Computed values

Within r2SCAN meta-GGA, Mg2Ge2AsP3 in C2 is found to have a lattice thermal conductivity along a at 300 K by the Boltzmann equation in r2SCAN of 18.47 W/(m K), a lattice thermal conductivity along b at 300 K by the Boltzmann equation in r2SCAN of 15.98 W/(m K), a lattice thermal conductivity along c at 300 K by the Boltzmann equation in r2SCAN of 18.08 W/(m K), a free path beyond which half of the heat is carried at 300 K by the Boltzmann equation in r2SCAN of 175.8 nm, a mean lattice thermal conductivity with one isotope of each element at 300 K by the Boltzmann equation in r2SCAN of 18.22 W/(m K) and a share of the heat-carrying phonons' scattering that is by four-phonon collisions at 300 K by the Boltzmann equation in r2SCAN of 6.4 %. Within r2SCAN meta-GGA, AlGa2N3 in Imm2 is found to have a lattice thermal conductivity along a at 300 K by the Boltzmann equation in r2SCAN of 149.66 W/(m K), a lattice thermal conductivity along b at 300 K by the Boltzmann equation in r2SCAN of 113.80 W/(m K), a lattice thermal conductivity along c at 300 K by the Boltzmann equation in r2SCAN of 116.79 W/(m K), a free path beyond which half of the heat is carried at 300 K by the Boltzmann equation in r2SCAN of 377.4 nm, a mean lattice thermal conductivity with one isotope of each element at 300 K by the Boltzmann equation in r2SCAN of 136.74 W/(m K) and a share of the heat-carrying phonons' scattering that is by four-phonon collisions at 300 K by the Boltzmann equation in r2SCAN of 2.4 %. barium cerium oxide in Pnma was studied in r2SCAN meta-GGA, where its lattice thermal conductivity along a at 300 K by the Boltzmann equation in r2SCAN equals 1.93 W/(m K), its lattice thermal conductivity along b at 300 K by the Boltzmann equation in r2SCAN equals 1.80 W/(m K), its lattice thermal conductivity along c at 300 K by the Boltzmann equation in r2SCAN equals 1.96 W/(m K), its free path beyond which half of the heat is carried at 300 K by the Boltzmann equation in r2SCAN equals 14.0 nm, its mean lattice thermal conductivity with one isotope of each element at 300 K by the Boltzmann equation in r2SCAN equals 1.90 W/(m K) and its share of the heat-carrying phonons' scattering that is by four-phonon collisions at 300 K by the Boltzmann equation in r2SCAN equals 17.9 %. Within r2SCAN meta-GGA, MgMoN2 in P63/mmc is found to have a lattice thermal conductivity along a at 300 K by the Boltzmann equation in r2SCAN of 67.26 W/(m K), a lattice thermal conductivity along b at 300 K by the Boltzmann equation in r2SCAN of 67.26 W/(m K), a lattice thermal conductivity along c at 300 K by the Boltzmann equation in r2SCAN of 30.53 W/(m K), a free path beyond which half of the heat is carried at 300 K by the Boltzmann equation in r2SCAN of 84.3 nm, a mean lattice thermal conductivity with one isotope of each element at 300 K by the Boltzmann equation in r2SCAN of 67.18 W/(m K) and a share of the heat-carrying phonons' scattering that is by four-phonon collisions at 300 K by the Boltzmann equation in r2SCAN of 1.7 %. Within r2SCAN+rVV10, PbIn2S4 in Pnma is found to have a lattice thermal conductivity along a at 300 K by the Boltzmann equation in r2SCAN of 0.61 W/(m K), a lattice thermal conductivity along b at 300 K by the Boltzmann equation in r2SCAN of 1.07 W/(m K), a lattice thermal conductivity along c at 300 K by the Boltzmann equation in r2SCAN of 0.61 W/(m K), a free path beyond which half of the heat is carried at 300 K by the Boltzmann equation in r2SCAN of 3.1 nm, a mean lattice thermal conductivity with one isotope of each element at 300 K by the Boltzmann equation in r2SCAN of 0.76 W/(m K) and a share of the heat-carrying phonons' scattering that is by four-phonon collisions at 300 K by the Boltzmann equation in r2SCAN of 19.7 %. MgHgCd2Se4 in I-42m was studied in r2SCAN+rVV10, where its lattice thermal conductivity along a at 300 K by the Boltzmann equation in r2SCAN equals 1.39 W/(m K), its lattice thermal conductivity along b at 300 K by the Boltzmann equation in r2SCAN equals 1.39 W/(m K), its lattice thermal conductivity along c at 300 K by the Boltzmann equation in r2SCAN equals 1.32 W/(m K), its free path beyond which half of the heat is carried at 300 K by the Boltzmann equation in r2SCAN equals 44.1 nm, its mean lattice thermal conductivity with one isotope of each element at 300 K by the Boltzmann equation in r2SCAN equals 1.38 W/(m K) and its share of the heat-carrying phonons' scattering that is by four-phonon collisions at 300 K by the Boltzmann equation in r2SCAN equals 37.6 %. BiLaO4 in C2/c was studied in r2SCAN meta-GGA, where its lattice thermal conductivity along a at 300 K by the Boltzmann equation in r2SCAN equals 5.39 W/(m K), its lattice thermal conductivity along b at 300 K by the Boltzmann equation in r2SCAN equals 3.71 W/(m K), its lattice thermal conductivity along c at 300 K by the Boltzmann equation in r2SCAN equals 4.76 W/(m K), its free path beyond which half of the heat is carried at 300 K by the Boltzmann equation in r2SCAN equals 28.5 nm, its mean lattice thermal conductivity with one isotope of each element at 300 K by the Boltzmann equation in r2SCAN equals 4.36 W/(m K) and its share of the heat-carrying phonons' scattering that is by four-phonon collisions at 300 K by the Boltzmann equation in r2SCAN equals 5.0 %. GaSr2GeN in P21/m was studied in r2SCAN+rVV10, where its lattice thermal conductivity along a at 300 K by the Boltzmann equation in r2SCAN equals 3.69 W/(m K), its lattice thermal conductivity along b at 300 K by the Boltzmann equation in r2SCAN equals 5.98 W/(m K), its lattice thermal conductivity along c at 300 K by the Boltzmann equation in r2SCAN equals 2.65 W/(m K), its free path beyond which half of the heat is carried at 300 K by the Boltzmann equation in r2SCAN equals 31.1 nm, its mean lattice thermal conductivity with one isotope of each element at 300 K by the Boltzmann equation in r2SCAN equals 4.28 W/(m K) and its share of the heat-carrying phonons' scattering that is by four-phonon collisions at 300 K by the Boltzmann equation in r2SCAN equals 7.1 %. Within r2SCAN meta-GGA, Tm2O2CN2 in P-3m1 is found to have a lattice thermal conductivity along a at 300 K by the Boltzmann equation in r2SCAN of 10.36 W/(m K), a lattice thermal conductivity along b at 300 K by the Boltzmann equation in r2SCAN of 10.36 W/(m K), a lattice thermal conductivity along c at 300 K by the Boltzmann equation in r2SCAN of 6.14 W/(m K), a free path beyond which half of the heat is carried at 300 K by the Boltzmann equation in r2SCAN of 28.5 nm, a mean lattice thermal conductivity with one isotope of each element at 300 K by the Boltzmann equation in r2SCAN of 8.96 W/(m K) and a share of the heat-carrying phonons' scattering that is by four-phonon collisions at 300 K by the Boltzmann equation in r2SCAN of 11.9 %. Sr2SeS in R-3m was studied in r2SCAN+rVV10, where its lattice thermal conductivity along a at 300 K by the Boltzmann equation in r2SCAN equals 8.29 W/(m K), its lattice thermal conductivity along b at 300 K by the Boltzmann equation in r2SCAN equals 8.29 W/(m K), its lattice thermal conductivity along c at 300 K by the Boltzmann equation in r2SCAN equals 8.53 W/(m K), its free path beyond which half of the heat is carried at 300 K by the Boltzmann equation in r2SCAN equals 35.7 nm, its mean lattice thermal conductivity with one isotope of each element at 300 K by the Boltzmann equation in r2SCAN equals 8.55 W/(m K) and its share of the heat-carrying phonons' scattering that is by four-phonon collisions at 300 K by the Boltzmann equation in r2SCAN equals 9.6 %. vanadium(IV) oxide(B) was studied in r2SCAN meta-GGA (remark: without scattering by electrons or spins), where its lattice thermal conductivity along a at 300 K by the Boltzmann equation in r2SCAN equals 7.65 W/(m K), its lattice thermal conductivity along b at 300 K by the Boltzmann equation in r2SCAN equals 9.90 W/(m K), its lattice thermal conductivity along c at 300 K by the Boltzmann equation in r2SCAN equals 7.34 W/(m K), its mean lattice thermal conductivity with one isotope of each element at 300 K by the Boltzmann equation in r2SCAN equals 8.32 W/(m K) and its lattice thermal conductivity in its best direction at 300 K by the Boltzmann equation in r2SCAN equals 9.90 W/(m K). Experimentally, VO2 (P21/c) has a thermal conductivity of 3.5 W/(m K) (polycrystal, 99% dense, 295 K, laser flash). Within r2SCAN meta-GGA, CoNa3O3 in P-1 (remark: without scattering by spins) is found to have a lattice thermal conductivity along a at 300 K by the Boltzmann equation in r2SCAN of 2.68 W/(m K), a lattice thermal conductivity along b at 300 K by the Boltzmann equation in r2SCAN of 3.07 W/(m K), a lattice thermal conductivity along c at 300 K by the Boltzmann equation in r2SCAN of 2.87 W/(m K), a mean lattice thermal conductivity with one isotope of each element at 300 K by the Boltzmann equation in r2SCAN of 2.87 W/(m K) and a lattice thermal conductivity in its best direction at 300 K by the Boltzmann equation in r2SCAN of 3.11 W/(m K). Within r2SCAN+rVV10, GaCdSbS in R3m is found to have a lattice thermal conductivity along a at 300 K by the Boltzmann equation in r2SCAN of 12.74 W/(m K), a lattice thermal conductivity along b at 300 K by the Boltzmann equation in r2SCAN of 12.74 W/(m K), a lattice thermal conductivity along c at 300 K by the Boltzmann equation in r2SCAN of 10.74 W/(m K), a free path beyond which half of the heat is carried at 300 K by the Boltzmann equation in r2SCAN of 124.4 nm, a mean lattice thermal conductivity with one isotope of each element at 300 K by the Boltzmann equation in r2SCAN of 12.34 W/(m K) and a share of the heat-carrying phonons' scattering that is by four-phonon collisions at 300 K by the Boltzmann equation in r2SCAN of 19.1 %. C3S in P63mc was studied in r2SCAN meta-GGA, where its lattice thermal conductivity along a at 300 K by the Boltzmann equation in r2SCAN equals 3.54 W/(m K), its lattice thermal conductivity along b at 300 K by the Boltzmann equation in r2SCAN equals 3.54 W/(m K), its lattice thermal conductivity along c at 300 K by the Boltzmann equation in r2SCAN equals 3.58 W/(m K), its free path beyond which half of the heat is carried at 300 K by the Boltzmann equation in r2SCAN equals 16.3 nm, its mean lattice thermal conductivity with one isotope of each element at 300 K by the Boltzmann equation in r2SCAN equals 3.58 W/(m K) and its share of the heat-carrying phonons' scattering that is by four-phonon collisions at 300 K by the Boltzmann equation in r2SCAN equals 9.6 %. ZrGeTe3 in Pnma was studied in r2SCAN+rVV10, where its lattice thermal conductivity along a at 300 K by the Boltzmann equation in r2SCAN equals 0.56 W/(m K), its lattice thermal conductivity along b at 300 K by the Boltzmann equation in r2SCAN equals 3.75 W/(m K), its lattice thermal conductivity along c at 300 K by the Boltzmann equation in r2SCAN equals 0.47 W/(m K), its free path beyond which half of the heat is carried at 300 K by the Boltzmann equation in r2SCAN equals 15.4 nm, its share of the heat-carrying phonons' scattering that is by four-phonon collisions at 300 K by the Boltzmann equation in r2SCAN equals 9.5 % and its lattice thermal conductivity in its best direction at 300 K by the Boltzmann equation in r2SCAN equals 3.75 W/(m K). half-Heusler NbRuSb in F-43m was studied in r2SCAN+rVV10, where its lattice thermal conductivity along a at 300 K by the Boltzmann equation in r2SCAN equals 24.44 W/(m K), its lattice thermal conductivity along b at 300 K by the Boltzmann equation in r2SCAN equals 24.44 W/(m K), its lattice thermal conductivity along c at 300 K by the Boltzmann equation in r2SCAN equals 24.44 W/(m K), its free path beyond which half of the heat is carried at 300 K by the Boltzmann equation in r2SCAN equals 71.0 nm, its mean lattice thermal conductivity with one isotope of each element at 300 K by the Boltzmann equation in r2SCAN equals 25.30 W/(m K) and its share of the heat-carrying phonons' scattering that is by four-phonon collisions at 300 K by the Boltzmann equation in r2SCAN equals 3.0 %. ZnMg2Se2S in Cmc21 was studied in r2SCAN meta-GGA, where its lattice thermal conductivity along a at 300 K by the Boltzmann equation in r2SCAN equals 9.80 W/(m K), its lattice thermal conductivity along b at 300 K by the Boltzmann equation in r2SCAN equals 10.76 W/(m K), its lattice thermal conductivity along c at 300 K by the Boltzmann equation in r2SCAN equals 11.11 W/(m K), its free path beyond which half of the heat is carried at 300 K by the Boltzmann equation in r2SCAN equals 143.6 nm, its mean lattice thermal conductivity with one isotope of each element at 300 K by the Boltzmann equation in r2SCAN equals 10.97 W/(m K) and its share of the heat-carrying phonons' scattering that is by four-phonon collisions at 300 K by the Boltzmann equation in r2SCAN equals 11.0 %. Ga4Sb3P in P-43m was studied in r2SCAN+rVV10, where its lattice thermal conductivity along a at 300 K by the Boltzmann equation in r2SCAN equals 22.63 W/(m K), its lattice thermal conductivity along b at 300 K by the Boltzmann equation in r2SCAN equals 22.63 W/(m K), its lattice thermal conductivity along c at 300 K by the Boltzmann equation in r2SCAN equals 22.63 W/(m K), its free path beyond which half of the heat is carried at 300 K by the Boltzmann equation in r2SCAN equals 322.1 nm, its mean lattice thermal conductivity with one isotope of each element at 300 K by the Boltzmann equation in r2SCAN equals 23.08 W/(m K) and its share of the heat-carrying phonons' scattering that is by four-phonon collisions at 300 K by the Boltzmann equation in r2SCAN equals 12.3 %. Cu2CdSnS4 in Pmn21 was studied in r2SCAN+rVV10, where its lattice thermal conductivity along a at 300 K by the Boltzmann equation in r2SCAN equals 6.19 W/(m K), its lattice thermal conductivity along b at 300 K by the Boltzmann equation in r2SCAN equals 4.75 W/(m K), its lattice thermal conductivity along c at 300 K by the Boltzmann equation in r2SCAN equals 5.72 W/(m K), its free path beyond which half of the heat is carried at 300 K by the Boltzmann equation in r2SCAN equals 119.0 nm, its mean lattice thermal conductivity with one isotope of each element at 300 K by the Boltzmann equation in r2SCAN equals 5.64 W/(m K) and its share of the heat-carrying phonons' scattering that is by four-phonon collisions at 300 K by the Boltzmann equation in r2SCAN equals 23.2 %. cubic cadmium thioindate was studied in r2SCAN+rVV10, where its lattice thermal conductivity along a at 300 K by the Boltzmann equation in r2SCAN equals 6.16 W/(m K), its lattice thermal conductivity along b at 300 K by the Boltzmann equation in r2SCAN equals 6.16 W/(m K), its lattice thermal conductivity along c at 300 K by the Boltzmann equation in r2SCAN equals 6.16 W/(m K), its free path beyond which half of the heat is carried at 300 K by the Boltzmann equation in r2SCAN equals 159.6 nm, its mean lattice thermal conductivity with one isotope of each element at 300 K by the Boltzmann equation in r2SCAN equals 6.18 W/(m K) and its share of the heat-carrying phonons' scattering that is by four-phonon collisions at 300 K by the Boltzmann equation in r2SCAN equals 9.3 %. Zr3HfO8 in P1 was studied in r2SCAN meta-GGA, where its lattice thermal conductivity along a at 300 K by the Boltzmann equation in r2SCAN equals 7.81 W/(m K), its lattice thermal conductivity along b at 300 K by the Boltzmann equation in r2SCAN equals 8.80 W/(m K), its lattice thermal conductivity along c at 300 K by the Boltzmann equation in r2SCAN equals 7.74 W/(m K), its free path beyond which half of the heat is carried at 300 K by the Boltzmann equation in r2SCAN equals 44.3 nm, its mean lattice thermal conductivity with one isotope of each element at 300 K by the Boltzmann equation in r2SCAN equals 8.16 W/(m K) and its share of the heat-carrying phonons' scattering that is by four-phonon collisions at 300 K by the Boltzmann equation in r2SCAN equals 2.5 %. Within r2SCAN meta-GGA, VCrScSe4 in Cm (remark: without scattering by spins) is found to have a lattice thermal conductivity along a at 300 K by the Boltzmann equation in r2SCAN of 4.59 W/(m K), a lattice thermal conductivity along b at 300 K by the Boltzmann equation in r2SCAN of 7.47 W/(m K), a lattice thermal conductivity along c at 300 K by the Boltzmann equation in r2SCAN of 4.96 W/(m K), a mean lattice thermal conductivity with one isotope of each element at 300 K by the Boltzmann equation in r2SCAN of 5.95 W/(m K) and a lattice thermal conductivity in its best direction at 300 K by the Boltzmann equation in r2SCAN of 7.47 W/(m K). Cu2MgSnSe4 in I-4 was studied in r2SCAN+rVV10, where its lattice thermal conductivity along a at 300 K by the Boltzmann equation in r2SCAN equals 4.62 W/(m K), its lattice thermal conductivity along b at 300 K by the Boltzmann equation in r2SCAN equals 4.62 W/(m K), its lattice thermal conductivity along c at 300 K by the Boltzmann equation in r2SCAN equals 4.72 W/(m K), its free path beyond which half of the heat is carried at 300 K by the Boltzmann equation in r2SCAN equals 161.7 nm, its mean lattice thermal conductivity with one isotope of each element at 300 K by the Boltzmann equation in r2SCAN equals 4.70 W/(m K) and its share of the heat-carrying phonons' scattering that is by four-phonon collisions at 300 K by the Boltzmann equation in r2SCAN equals 17.3 %. Within r2SCAN meta-GGA, 2H-carborundum in P63mc is found to have a lattice thermal conductivity along a at 300 K by the Boltzmann equation in r2SCAN of 501.60 W/(m K), a lattice thermal conductivity along b at 300 K by the Boltzmann equation in r2SCAN of 501.60 W/(m K), a lattice thermal conductivity along c at 300 K by the Boltzmann equation in r2SCAN of 428.99 W/(m K), a free path beyond which half of the heat is carried at 300 K by the Boltzmann equation in r2SCAN of 950.9 nm, a mean lattice thermal conductivity with one isotope of each element at 300 K by the Boltzmann equation in r2SCAN of 537.84 W/(m K) and a share of the heat-carrying phonons' scattering that is by four-phonon collisions at 300 K by the Boltzmann equation in r2SCAN of 1.2 %. In experiments on SiC (4H, P63mc), the thermal conductivity is 345 W/(m K) (single crystal, along c, 300 K, semi-insulating). In experiments on SiC (6H, P63mc), the thermal conductivity is 4.9 W/(cm K) (in the basal plane, 298 K). Within r2SCAN meta-GGA, kesterite SnZnCuAgSe4 is found to have a lattice thermal conductivity along a at 300 K by the Boltzmann equation in r2SCAN of 2.17 W/(m K), a lattice thermal conductivity along b at 300 K by the Boltzmann equation in r2SCAN of 2.17 W/(m K), a lattice thermal conductivity along c at 300 K by the Boltzmann equation in r2SCAN of 2.14 W/(m K), a free path beyond which half of the heat is carried at 300 K by the Boltzmann equation in r2SCAN of 94.0 nm, a mean lattice thermal conductivity with one isotope of each element at 300 K by the Boltzmann equation in r2SCAN of 2.18 W/(m K) and a share of the heat-carrying phonons' scattering that is by four-phonon collisions at 300 K by the Boltzmann equation in r2SCAN of 26.3 %. In2Ca5As6 in Pbam was studied in r2SCAN+rVV10, where its lattice thermal conductivity along a at 300 K by the Boltzmann equation in r2SCAN equals 1.66 W/(m K), its lattice thermal conductivity along b at 300 K by the Boltzmann equation in r2SCAN equals 1.74 W/(m K), its lattice thermal conductivity along c at 300 K by the Boltzmann equation in r2SCAN equals 3.11 W/(m K), its free path beyond which half of the heat is carried at 300 K by the Boltzmann equation in r2SCAN equals 25.8 nm, its mean lattice thermal conductivity with one isotope of each element at 300 K by the Boltzmann equation in r2SCAN equals 2.19 W/(m K) and its share of the heat-carrying phonons' scattering that is by four-phonon collisions at 300 K by the Boltzmann equation in r2SCAN equals 6.2 %. SnAl2Te in I-42d was studied in r2SCAN+rVV10, where its lattice thermal conductivity along a at 300 K by the Boltzmann equation in r2SCAN equals 19.24 W/(m K), its lattice thermal conductivity along b at 300 K by the Boltzmann equation in r2SCAN equals 19.24 W/(m K), its lattice thermal conductivity along c at 300 K by the Boltzmann equation in r2SCAN equals 16.60 W/(m K), its free path beyond which half of the heat is carried at 300 K by the Boltzmann equation in r2SCAN equals 254.0 nm, its mean lattice thermal conductivity with one isotope of each element at 300 K by the Boltzmann equation in r2SCAN equals 19.47 W/(m K) and its share of the heat-carrying phonons' scattering that is by four-phonon collisions at 300 K by the Boltzmann equation in r2SCAN equals 14.3 %. GaInCu2Se4 in I-4 was studied in r2SCAN meta-GGA, where its lattice thermal conductivity along a at 300 K by the Boltzmann equation in r2SCAN equals 6.41 W/(m K), its lattice thermal conductivity along b at 300 K by the Boltzmann equation in r2SCAN equals 6.41 W/(m K), its lattice thermal conductivity along c at 300 K by the Boltzmann equation in r2SCAN equals 6.57 W/(m K), its free path beyond which half of the heat is carried at 300 K by the Boltzmann equation in r2SCAN equals 261.5 nm, its mean lattice thermal conductivity with one isotope of each element at 300 K by the Boltzmann equation in r2SCAN equals 6.51 W/(m K) and its share of the heat-carrying phonons' scattering that is by four-phonon collisions at 300 K by the Boltzmann equation in r2SCAN equals 15.0 %. Within r2SCAN meta-GGA, chalcopyrite zinc silicon diarsenide in I-42d is found to have a lattice thermal conductivity along a at 300 K by the Boltzmann equation in r2SCAN of 22.56 W/(m K), a lattice thermal conductivity along b at 300 K by the Boltzmann equation in r2SCAN of 22.56 W/(m K), a lattice thermal conductivity along c at 300 K by the Boltzmann equation in r2SCAN of 20.80 W/(m K), a free path beyond which half of the heat is carried at 300 K by the Boltzmann equation in r2SCAN of 254.0 nm, a mean lattice thermal conductivity with one isotope of each element at 300 K by the Boltzmann equation in r2SCAN of 22.85 W/(m K) and a share of the heat-carrying phonons' scattering that is by four-phonon collisions at 300 K by the Boltzmann equation in r2SCAN of 9.5 %. Measurements on it find a thermal conductivity of 14 W/(m K) (298 K). Within r2SCAN meta-GGA, kyanite (Al2SiO5) is found to have a lattice thermal conductivity along a at 300 K by the Boltzmann equation in r2SCAN of 24.41 W/(m K), a lattice thermal conductivity along b at 300 K by the Boltzmann equation in r2SCAN of 22.03 W/(m K), a lattice thermal conductivity along c at 300 K by the Boltzmann equation in r2SCAN of 24.09 W/(m K), a free path beyond which half of the heat is carried at 300 K by the Boltzmann equation in r2SCAN of 85.9 nm, a mean lattice thermal conductivity with one isotope of each element at 300 K by the Boltzmann equation in r2SCAN of 23.49 W/(m K) and a share of the heat-carrying phonons' scattering that is by four-phonon collisions at 300 K by the Boltzmann equation in r2SCAN of 2.1 %. As measured, it has a thermal conductivity of 14.2 W/(m K) (kyanite, polycrystal, 298 K) and a thermal conductivity of 17.4 W/(m K) (kyanite, polycrystal, 298 K). Within r2SCAN+rVV10, ScNdI3 in C2/m is found to have a lattice thermal conductivity along a at 300 K by the Boltzmann equation in r2SCAN of 0.58 W/(m K), a lattice thermal conductivity along b at 300 K by the Boltzmann equation in r2SCAN of 3.43 W/(m K), a lattice thermal conductivity along c at 300 K by the Boltzmann equation in r2SCAN of 0.94 W/(m K), a free path beyond which half of the heat is carried at 300 K by the Boltzmann equation in r2SCAN of 21.9 nm, a mean lattice thermal conductivity with one isotope of each element at 300 K by the Boltzmann equation in r2SCAN of 1.84 W/(m K) and a share of the heat-carrying phonons' scattering that is by four-phonon collisions at 300 K by the Boltzmann equation in r2SCAN of 6.0 %. PdSr4O6 in R-3c was studied in r2SCAN meta-GGA, where its lattice thermal conductivity along a at 300 K by the Boltzmann equation in r2SCAN equals 3.45 W/(m K), its lattice thermal conductivity along b at 300 K by the Boltzmann equation in r2SCAN equals 3.45 W/(m K), its lattice thermal conductivity along c at 300 K by the Boltzmann equation in r2SCAN equals 4.46 W/(m K), its free path beyond which half of the heat is carried at 300 K by the Boltzmann equation in r2SCAN equals 20.5 nm, its mean lattice thermal conductivity with one isotope of each element at 300 K by the Boltzmann equation in r2SCAN equals 3.80 W/(m K) and its share of the heat-carrying phonons' scattering that is by four-phonon collisions at 300 K by the Boltzmann equation in r2SCAN equals 5.3 %.